DFT results

Crystal  Symmetry  System  Functional  Remark  Result  lab value
hexagonal Dy(OH)₃  P6₃/m  -  r²SCAN+rVV10  4f moments left out  net moment 0.00 μB per atom  saturation moment per atom = 1.371 μB (single crystal, along c, saturation magnetization in fields up to 14 kG)
Er₃Zn₄Si₄  Immm  -  DFT (r2SCAN)  4f moments left out  net moment 0.00 μB per atom  -
K8FeSb7S16  P-1  -  r²SCAN+rVV10  -  volume 28.5 Å³ per atom  -
MgNi₈In₃N₂ (001)  P2/m  -  DFT (r2SCAN)  on (001), with the saddle 0.34 eV below the gas  barrier to splitting gaseous CO2 in r2SCAN 0.00 eV  -
Ag2Se  P21/c  -  hybrid DFT (HSE06)  -  theoretical band gap 0.57 eV  Ag2Se (P212121): band gap = 0.2 eV (polycrystal)
wurtzite ZnPo  -  -  r²SCAN+rVV10  -  energy of formation -0.27 eV per atom  -
CdBe₄Te₅  Pmn2₁  hydrogen at an interstitial site  r²SCAN+rVV10, against HSE06's band edges  -  defect's donor level, below the conduction-band bottom 1.45 eV; defect's acceptor level, above the valence-band top 0.35 eV; defect's deepest level, from the nearer band edge 0.35 eV; formation energy of interstitial H⁺ at the valence-band top 1.61 eV  -
Ba3Ir2O9  P63/mmc  -  DFT (r2SCAN)  -  density 7.45 g/cm³; energy above competing phases 31 meV/atom; cohesive energy 5.16 eV/atom  -
K₂PdTe₂  Immm  -  r²SCAN+rVV10  -  theoretical band gap 0.65 eV  -
Pt₂CuAl (112)  I4/mmm  -  RPBE  on (112), C next to Pt, O to Al, Cu and Pt  energy of CO2's fragments side by side in RPBE 0.27 eV  -
SmRh2Ge2  P4/nmm  (103) surface  DFT (r2SCAN)  -  work function 4.17 eV  -
Cs₂CuPdI₅ (001)  P4/mmm  -  DFT (r2SCAN)  perhaps lowered by a distortion  surface energy 0.08 J/m²  -